| crystal | symmetry | case | theory | remark | net magnetic moment [μB/atom] | experimental value |
|---|---|---|---|---|---|---|
| AuMn | No. 221 | - | LAK | not the ground state | 2.18 | - |
| FeMn2Te3 | No. 167 | at 4 GPa | revPBE | - | 0.97 | - |
| InMnNi2 | No. 225 | - | WC | - | 1.03 | saturation moment per atom = 1.085 μB (low-temperature magnetization) |
| Eu2STe | No. 123 | - | LAK | - | 3.50 | - |
| Ti5Co11 | P4mm | +1.6% biaxial strain in the (100) plane | AM05 | - | 0.34 | - |
| Co4Na3KF12 | No. 6 | - | PBE+U | - | 0.00 | - |
| NbV2TiO8 | No. 65 | under biaxial strain of +2.4% in the (100) plane, other dimensions fixed | DFT (PBEsol) | - | 0.25 | - |
| FeBa2TeO6 | No. 139 | - | DFT (PBEsol) | - | 0.42 | - |